Computed values

formula	symmetry	system	theory	remark	effective mass of electrons [m0]	measured
tetragonal KMgSb	P4/nmm, No. 129	-	r2SCAN	-	0.29	-
Mo2STe3	Imm2	+1% biaxial strain in the (010) plane, other dimensions held	r²SCAN+rVV10	-	0.60	-
Pb3HfTi2O9	Cm	-	PBE	-	0.88	-
trigonal LaYSc<sub>2</sub>O<sub>6</sub>	P-3m1, No. 164	-	r2SCAN	-	0.95	-
orthorhombic LiH<sub>2</sub>OCl	Cmcm, No. 63	(100) plane strained biaxially by +0.75%	r2SCAN	-	0.47	-
TiO2	Fd-3m	-2.4% biaxial strain in the (001) plane	PBE	-	0.93	unstrained TiO2 (anatase, I41/amd): electron mass = 1 m_e (smallest effective mass, slightly oxygen-deficient)
rhombohedral Cu<sub>2</sub>Cd<sub>3</sub>P<sub>10</sub>	R3m, No. 160	under uniaxial strain of -1% in the [1-100] direction	PBE	doubtful	0.24	-
trigonal ZrPtS<sub>4</sub>	P-3m1, No. 164	-	PBEsol	-	0.52	-
trigonal ScIn<sub>3</sub>O<sub>6</sub>	P-3m1, No. 164	-	PBEsol	-	0.22	-
Al5InGa2Sb2As6	Pm	-2% uniaxial strain along [010]	r²SCAN+rVV10	doubtful	0.11	-
monoclinic GeSi<sub>2</sub>N<sub>4</sub>	Cc, No. 9	(001) plane strained biaxially by -1%	PBE	-	0.48	-
rhombohedral GaN	R-3m, No. 166	-	PBEsol	-	0.20	GaN (P63mc): electron mass = 0.22 m_e (300 K, experimental literature value)
tetragonal Cs<sub>2</sub>PbSnI<sub>6</sub>	P4/m, No. 83	-3.6% equibiaxial strain in (001), other strain components zero	PBEsol	-	0.11	-
rhombohedral ScBN<sub>2</sub>	R3m, No. 160	-	PBE	-	1.38	-
monoclinic Na<sub>3</sub>Cr<sub>3</sub>GeO<sub>8</sub>	P2/m, No. 10	[010] axis strained by +2%, remaining dimensions unchanged	PBEsol	-	0.99	-
tetragonal ZrSi<sub>3</sub>O<sub>8</sub>	P-4m2, No. 115	(001) plane strained biaxially by +3%	r2SCAN	-	0.66	-
tetragonal Li<sub>4</sub>SrSe<sub>2</sub>I<sub>2</sub>	P4/mmm, No. 123	-	LDA (VWN)	-	0.55	-
orthorhombic SnSi<sub>2</sub>O<sub>6</sub>	C222, No. 21	+3% equibiaxial strain in (100), other strain components zero	PBE	-	0.60	-
monoclinic BaZr<sub>2</sub>O<sub>5</sub>	C2/m, No. 12	-	PBE	-	1.03	-
orthorhombic ordered Sn<sub>0.5</sub>Si<sub>0.5</sub>O<sub>2</sub>	F222, No. 22	-	PBE+D3(BJ)	-	0.61	-
monoclinic BaSn<sub>3</sub>O<sub>4</sub>	Cm, No. 8	-	LDA	-	0.50	-
hexagonal Zr<sub>3</sub>Si<sub>3</sub>N<sub>8</sub>	P-6, No. 174	-	PBE	-	0.47	-
tetragonal Zr<sub>2</sub>HfSiO<sub>8</sub>	I-4, No. 82	-	PBE	doubtful	2.93	-
orthorhombic ordered Sn<sub>0.75</sub>Si<sub>0.25</sub>O<sub>2</sub>	Cmmm, No. 65	+3% equibiaxial strain in (100), other strain components zero	BLYP	-	0.16	-
YNbO4	P21/c	-1.2% uniaxial strain along [001]	PBE	doubtful: the differences between the cells may be largely numerical noise or rounding	0.69	-
orthorhombic ordered BaCd<sub>0.5</sub>Hg<sub>0.5</sub>O<sub>2</sub>	Pmn2<sub>1</sub>, No. 31	-	PBEsol	-	0.30	-
rhombohedral ordered Sc<sub>0.5</sub>In<sub>0.5</sub>N	R-3m, No. 166	-	PBEsol	-	0.69	-
hexagonal La<sub>2</sub>O<sub>3</sub>	-	(0001) plane strained biaxially by -0.8%	PBEsol	doubtful	1.33	-
monoclinic Li<sub>2</sub>GeS<sub>3</sub>	Cc, No. 9	applied [001]–[010] shear of +3.38%	PBE	doubtful	0.63	-
trigonal Li<sub>2</sub>SbOF<sub>5</sub>	P3<sub>1</sub>, No. 144	-	PBE	-	0.86	-
tetragonal MgSnZn<sub>2</sub>O<sub>4</sub>	P-42m, No. 111	[001] axis strained by +1.6%, remaining dimensions unchanged	PBE+D3	doubtful	0.51	-
AlAsO4	I-4	+0.8% biaxial strain in the (001) plane	PBE	-	0.64	-